Computed values

Compound  Space group  Case  experiment  Method  Result
fluorite-type lead(IV) oxide  -  -  PbO2 (P42/mnm): volume = 13.88 Å³/atom (diffraction)  DFT (LDA)  volume 12.7 Å³ per atom
Hg3Zn3Se4Te2  Cm  -1.6% biaxial strain in the (100) plane  -  hybrid DFT (HSE06)  calculated direct band gap 0.782 eV; E_strain 3.708 meV atom⁻¹; mean in-plane normal stress in the tension-positive convention -1.217 GPa
MnMgSe2  #115  -  -  WC  magnetic moment 1.25 μB per atom
CuCo2  #10  -  -  MACE-MPA-0 (machine-learned potential)  volume 11.3 Å³ per atom